Calculated properties

crystal & space group & observed & functional & remark & volume [Å³ per atom] \\
\hline
Al$_{6}$Ag & I4/mmm & - & EAM (force field) & - & 17 \\
ordered HgSe$_{0.25}$S$_{0.75}$ & Cm & - & r2SCAN & - & 27 \\
SnMgN$_{2}$ & I$\bar{4}$2d & - & r2SCAN & - & 14 \\
CoC4N6 & P42/mnm & CoC4N6 (Pnnm): volume 14.16 Å³/atom (123 K, diffraction) & r2SCAN+rVV10 & - & 14 \\
Ru$_{5}$Nb$_{2}$Ti$_{3}$ & P4/mmm & - & r2SCAN & - & 15 \\
Hg$_{4}$ZnS$_{2}$Se$_{3}$ & F222 & - & PBEsol & doubtful: it relaxed to a cell whose proportions differ from the given one's by over 8% & 26 \\
BiNiCe & F$\bar{4}$3m & - & PBEsol & - & 23 \\
Al$_{2}$Ni$_{2}$TaGe & I4/mmm & - & HSE06 & - & 13 \\
Ir$_{5}$Co$_{3}$Mo$_{8}$ & Fmm2 & - & PBEsol & - & 14 \\
Ti₃CrCuTe₈ & R3m & - & PBEsol & - & 25 \\
Ir3PtB8 & Fmm2 & - & PET-OMAD-S (machine-learned potential) & - & 9 \\
Zn₂HfSnO₆ & P2₁/c & - & PBEsol & - & 11 \\
Mo₂STeSe₂ & Pm, No. 6 & - & rev-vdW-DF2 & - & 21 \\
Lu2AlGaC2 & Pm & - & HSE06 & - & 15 \\
Tl$_{2}$YNaCl$_{6}$ & R$\bar{3}$ & - & r2SCAN & - & 29 \\
Al$_{5}$NiPt$_{2}$Cu$_{2}$ & Amm2 & - & PBEsol & - & 13 \\
Y2ScTe2 & P4/mbm & - & PBEsol & - & 25 \\
Al$_{4}$B$_{2}$N$_{2}$AsP$_{3}$ & P1 & - & r2SCAN & - & 14 \\
Pb$_{2}$Li$_{2}$GdCa & C2/m & - & PET-OMat-S (machine-learned potential) & - & 26 \\
PbSnRu & Ima2 & - & r2SCAN+rVV10 & - & 20 \\
Mg7In2 & P-31m & - & GAM & - & 23 \\
Ru$_{2}$VNb & P4/mmm & - & PET-MAD-S 1.6 (machine-learned potential) & - & 15 \\
Co$_{2}$Si & P6$_{3}$/mmc & Co2Si (Pnma): volume 10.89 Å³/atom (diffraction) & CHGNet 0.3.0 (machine-learned potential) & - & 11 \\
HgCaO$_{2}$ & P6$_{3}$/mmc & - & r2SCAN+D3(BJ)-ATM & - & 17 \\